GaInN2 in P3m1; r2SCAN meta-GGA; volume per atom: 14 Å3/atom
SnSi3Ge4 in Cm, +0.8% biaxial strain in the (001) plane; GGA-PBE; volume per atom: 24 Å3/atom
Hg3ZnSe4 in P-43m; Stillinger-Weber (force field); Voigt–Reuss–Hill shear modulus: 21.08 GPa; E_Hill: 56.13 GPa; elastic tensor component C11: 77.01 GPa; elastic tensor component C12: 44.69 GPa; elastic tensor component C44: 25.19 GPa; Poisson's ratio ν_H in the Hill approximation: 0.331
ZnMgNa2As2 in P-4m2; GGA-PBEsol; formation energy per atom: -0.5 eV per atom
LaScO3 in P3m1; HSE06 hybrid DFT; calculated E_g (direct): 5.256 eV; vs experimental value: LaScO3 (Pnma): band gap 6.0 eV (onset of optical conductivity)
GaFeNa2F7 in Imma; PBE+U; largest on-site spin moment: 3.780 μ_B
Ge2Al2S5 in P-3m1; rev-vdW-DF2; volume per atom: 19 Å3/atom
ReLiO4 in Fd-3m; GGA-PBE; isotropic aggregate V_S: 1.451 km/s; elastic-constant Debye temperature T_D: 200.4 K
AlCo in P213, uniaxial [001] strain of +1%; GGA-PBE; electronic density of states near the Fermi level (within about 0.2 eV): 0.758 states/eV per atom; elastic strain energy: 0.931 meV atom⁻¹; uniaxial stress σ (positive in tension): 2.431 GPa
HfSSe in P-6m2; GGA-PBE (remark: doubtful: it includes the strain energy of another functional's geometry); formation energy per atom: -1.3 eV per atom
CaTiO3 in P4mm; HSEsol; calculated VBM–CBM gap: 3.7 eV; vs experimental value: CaTiO3 (Pnma): band gap 3.2 eV (powder, 295 K, UV-vis absorption)
Ca2NI in R-3m; CHGNet 0.3.0 (machine-learned potential); volume per atom: 23 Å3/atom
CdPbSe2 in Cm; GGA-PBEsol; formation energy per atom: -0.4 eV per atom
Zr2PbSrO6 in Pmm2, -3.6% uniaxial deformation along [010], cell otherwise fixed; GGA-PBE (remark: doubtful); electron band mass: 1.31 m_e
MnW3 in R-3m; PET-OMat-S (machine-learned potential) (remark: without LO-TO splitting); maximum zone-center phonon frequency (no LO-TO splitting): 234 cm-1
rock salt HfN in Fm-3m; DFT-LDA; volume per atom: 11 Å3/atom; vs experimental value: volume 11.53 Å³/atom (diffraction)
ZnMgSe2 in Cm, under biaxial strain of +0.8% in the (100) plane; r2SCAN meta-GGA; volume per atom: 25 Å3/atom
Sn2ZrHfSe8, sheet; r2SCAN meta-GGA; E_vac − E_F: 6.0 eV
YScO3 in P3m1; GGA-PBE (remark: doubtful: the cell is unstable against strain in DFT); elastic tensor component C11: 241.3 GPa; elastic tensor component C12: 146.3 GPa; elastic tensor component C13: 89.97 GPa; elastic tensor component C33: 153.6 GPa; elastic tensor component C44: 71.00 GPa
AlMoTi in P3m1; EAM (force field) (remark: without LO-TO splitting); maximum zone-center phonon frequency (no LO-TO splitting): 236 cm-1
GeSSe, sheet, keeping the SnSSe lattice; GGA-PBEsol; average nearest-neighbor distance ⟨d_NN⟩: 2.541 Å; thickness between the outermost atoms: 2.758 Å; average Ge-site bond length (6 nearest neighbors): 2.553 Å
SnSiO4 in P-6m2, keeping the GeSiO4 lattice; GGA-PBE; electron band mass: 0.64 m_e
NiCo2Si6 in P-3m1, P = 16 GPa; GGA-PBEsol; electronic density of states near the Fermi level (within about 0.2 eV): 0.203 states/eV per atom
MoO3, sheet, in-plane ε_xx = ε_yy = -1%; HSE06@PBE; electron affinity: 6.2 eV